First-principles data

When MgHfN2 (space group #141) is calculated with HSE12, the calculated bandgap is 2.11 eV.
We ran r2SCAN on Ti2Ge (space group P-62m) and found that its unit-cell parameter a is 6.928 Å, its unit cell dimension c is 3.518 Å, its crystallographic density Dx is 5.736 g/cm^3, its average nearest-neighbor distance is 2.611 Å and its shortest distance between titanium and a neighbouring atom is 2.511 Å.
When Ca2CoPtN (space group P4/mmm) is calculated with PET-OMat-S (machine-learned potential), the average volume per atom is 17.6 Å^3/atom.
When MgBe2SeS2 (space group #9) (+1.2% strain applied along the [001] axis) is calculated with CHGNet 0.3.0+D3(BJ) (machine-learned potential), the average volume per atom is 17.2 Å^3/atom.
When TeO3 (space group #52) is calculated with r2SCAN, the average volume per atom is 12.9 Å^3/atom. Measurements on TeO3 (R-3c) find a volume of 11.35 Å³/atom (diffraction).
When Ir2CoNi (space group #12) (+1.5% uniaxial deformation along [100], cell otherwise fixed) is calculated with PBEsol+DMFT, the largest local d moment surviving at long times in the paramagnet is 0.866 μ_B, the max. d-shell μ_inst is 1.658 μ_B and the m*/m_band is 1.785.
We ran OFR2 on Mo2GaC MAX phase (space group P63/mmc) (-2% uniaxial strain along [1-100]) and found that its N(E) within ~0.2 eV of EF is 0.556 states/eV per atom.
When Sc2ZrIn (space group #123) is calculated with HISS (remark: without LO-TO splitting), the highest Γ-point phonon frequency is 217 1/cm.
We ran r²SCAN+rVV10 on Zr2AgGa (space group #123) and found that its N(E) within ~0.2 eV of EF is 0.837 states/eV per atom and its average electron speed at the Fermi level is 3.902 10⁵ m/s.
We ran SevenNet-l3i5 (machine-learned potential) on Cu2Sb (space group P4/nmm) and found that its average volume per atom is 16.5 Å^3/atom. Experimentally, it has a volume of 16.28 Å³/atom (diffraction).
When CdSb2PbO6 (space group #146) is calculated with MACE-MPA-0 (machine-learned potential), the average volume per atom is 17.3 Å^3/atom.
When Mn2RuC6N6 (space group #162) is calculated with r2SCAN (remark: not the ground state), the min. optical phonon freq. at Γ (imag. as negative) is 120.0 1/cm.
We ran rVV10 on pyrochlore Cd2Sb2O7 and found that its calculated Eg^dir is 0.874 eV.
We ran TM on TaTiRu3Co3 (space group P4mm) and found that its formation energy from the elements is -0.18 eV per atom.
We ran AM05 on ordered MgTe0.75S0.25 (space group #215) and found that its formation energy from the elements is -0.90 eV per atom.
When PdAuIn2 (space group #164) (under biaxial strain of -1.5% in the (0001) plane) is calculated with r2SCAN (remark: without LO-TO splitting), the highest Γ-point phonon frequency is 182 1/cm.
When ordered Mg0.75Zn0.25S0.5Te0.5 (space group #160) is calculated with PET-OMat-S (machine-learned potential) (remark: without LO-TO splitting), the highest Γ-point phonon frequency is 356 1/cm.
We ran MACE-MPA-0 (machine-learned potential) on Sc2Zn3Ge (space group R-3m) and found that its K0 is 90 GPa.
We ran PBEsol on Ga6P3As2Sb (space group Pmm2) and found that its average volume per atom is 22.2 Å^3/atom.
We ran HISS on NbHgI4 (space group #12) and found that its calculated bandgap is 0.00 eV.
We ran PET-OMat-S (machine-learned potential) on In2Ga3BAs6 (space group #25) (remark: without LO-TO splitting) and found that its highest Γ-point phonon frequency is 524 1/cm.
When AlB2-type HfB2 (space group P6/mmm) (+0.75% biaxial strain in the (10-10) plane) is calculated with PBEsol, the min. optical phonon freq. at Γ (imag. as negative) is 438.3 1/cm.
When orthorhombic CdP2 is calculated with PET-OMat-S (machine-learned potential), the average volume per atom is 24.0 Å^3/atom. Experiment gives it a volume of 23.07 Å³/atom (diffraction).
We ran OFR2 on AlB2-type MnB2 (strained +1.12% in shear between [0001] and [11-20]) and found that its N(E) within ~0.4 eV of EF is 0.207 states/eV per atom, its maximum local spin moment is 2.512 μ_B, its E_strain is 0.385 meV/atom and its tangential stress is 1.436 GPa. Measurements on unstrained MnB2 (P6/mmm) find an ordered moment of 2.6 μB (powder, for Mn, neutron diffraction).
We ran WC on Mg2ScSn (space group #123) (pressure: 2 GPa) and found that its calculated bandgap is 0.00 eV.
We ran PBEsol on ZnO (+1% uniaxial deformation along [1-100], cell otherwise fixed) and found that its min. optical phonon freq. at Γ (imag. as negative) is 89.69 1/cm.
We ran r²SCAN+rVV10 on T′-La2PdO4 (space group I4/mmm) and found that its formation energy from the elements is -2.87 eV per atom.
When Ca2PbTe3 (space group Immm) is calculated with PBEsol, the average volume per atom is 32.1 Å^3/atom.
We ran PBE0 on ordered Cd0.5Zn0.5S0.5Se0.5 (space group #160) (-4.5% strain applied along the [0001] axis) and found that its calculated bandgap is 2.49 eV. As measured, Cd0.5Zn0.5S0.5Se0.5 (wurtzite, P63mc) has a band gap of 2.45 eV (film, 300 K, optical transmission).
We ran r2SCAN on Ru2PdPtO8 (space group #71) and found that its N(E) within ~0.4 eV of EF is 0.578 states/eV per atom and its highest zone-center phonon frequency of the computed cell is 729.0 1/cm.
When Ca2AgSi (space group #225) is calculated with r2SCAN, the K0 is 49 GPa.
We ran PBEsol on SrLa2S2F4 (space group #139) (under biaxial strain of -1% in the (001) plane) (remark: without LO-TO splitting) and found that its highest Γ-point phonon frequency is 381 1/cm.